Calculated properties

Cr₂La₃N₆ (I4/mmm, tetragonal); r2SCAN; maximum spin moment within an atomic sphere: 1.23 Bohr magnetons
Ga₂InTi₅ (I4/mcm, tetragonal); r2SCAN; maximum spin moment within an atomic sphere: 0.77 Bohr magnetons; splitting between spin-up and spin-down bands averaged over the top 1 eV of filled states: 0.054 eV; splitting between spin-up and spin-down bands averaged over the bottom 1 eV of empty states: 0.079 eV; max. current spin polarization P_max: 16 %; altermagnetic stabilisation energy, min E_other − min EAM: 5.2 meV per magnetic atom
Fe₂La₃Si₄ (C2/m, monoclinic); r2SCAN; maximum spin moment within an atomic sphere: 2.33 Bohr magnetons
Sc3CoAu (Fmmm); r2SCAN; maximum spin moment within an atomic sphere: 0.57 Bohr magnetons
AsFe₂NY (Cmcm, orthorhombic); r2SCAN; maximum spin moment within an atomic sphere: 2.39 Bohr magnetons; altermagnetic stabilisation energy, min E_other − min EAM: -10 meV per magnetic atom
F₆MoY (R3̄, rhombohedral); r2SCAN+U; maximum spin moment within an atomic sphere: 1.76 Bohr magnetons
potassium pentachlorooxomolybdate(V) (K₂MoOCl₅) (Pnma, orthorhombic); r2SCAN+U+rVV10; maximum spin moment within an atomic sphere: 0.42 Bohr magnetons; altermagnetic stabilisation energy, min E_other − min EAM: -1.4 meV per magnetic atom
Co₅GeY₁₂ (Immm, orthorhombic); r2SCAN; maximum spin moment within an atomic sphere: 1.51 Bohr magnetons
CoIn₅Ti (P4/mmm, tetragonal); r2SCAN; maximum spin moment within an atomic sphere: 1.12 Bohr magnetons
Co₃SnZr₂ (P6₃/mmc, hexagonal); r2SCAN; maximum spin moment within an atomic sphere: 1.78 Bohr magnetons; altermagnetic stabilisation energy, min E_other − min EAM: -114 meV per magnetic atom
CuFO₃V (P1̄, triclinic); r2SCAN+U; maximum spin moment within an atomic sphere: 0.74 Bohr magnetons
AuCu₃F₈ (P1̄, triclinic); r2SCAN+U; maximum spin moment within an atomic sphere: 0.80 Bohr magnetons
Ag5In2F12 (C2/m); r2SCAN; maximum spin moment within an atomic sphere: 0.37 Bohr magnetons
Zr4Co3Cu (Pmm2); r2SCAN; maximum spin moment within an atomic sphere: 1.04 Bohr magnetons
Nb3Te4Se2 (P3m1); r2SCAN+rVV10; maximum spin moment within an atomic sphere: 0.58 Bohr magnetons
Ag2NiO2 (C2/m); r2SCAN; maximum spin moment within an atomic sphere: 0.89 Bohr magnetons
FeIr₄P₃Y₂ (P4̄m2, tetragonal); r2SCAN; maximum spin moment within an atomic sphere: 2.74 Bohr magnetons
O₁₁P₃RuSi (R3̄c, rhombohedral); r2SCAN; maximum spin moment within an atomic sphere: 0.65 Bohr magnetons; splitting between spin-up and spin-down bands averaged over the top 1 eV of filled states: 0.001 eV; splitting between spin-up and spin-down bands averaged over the bottom 1 eV of empty states: 0.00 eV; altermagnetic stabilisation energy, min E_other − min EAM: 0.1 meV per magnetic atom [experiment: ordered moment = 0.35 μB (for Ru, at 0.08 K, by neutron diffraction, on a powder)]
FePV (P2₁/m, monoclinic); r2SCAN; maximum spin moment within an atomic sphere: 1.69 Bohr magnetons
GdRb₂Se₄Y (P3̄m1, trigonal); r2SCAN+rVV10; maximum spin moment within an atomic sphere: 6.99 Bohr magnetons
Ag2PbGaF8 (P2/m); r2SCAN; maximum spin moment within an atomic sphere: 0.32 Bohr magnetons
AuC₂GeMn₄ (P6̄m2, hexagonal); r2SCAN; maximum spin moment within an atomic sphere: 2.63 Bohr magnetons; altermagnetic stabilisation energy, min E_other − min EAM: -16 meV per magnetic atom
F₆FrSe (R3̄m, rhombohedral); r2SCAN; maximum spin moment within an atomic sphere: 0.16 Bohr magnetons
FeHf₂Pd (P4/mmm, tetragonal); r2SCAN; maximum spin moment within an atomic sphere: 1.79 Bohr magnetons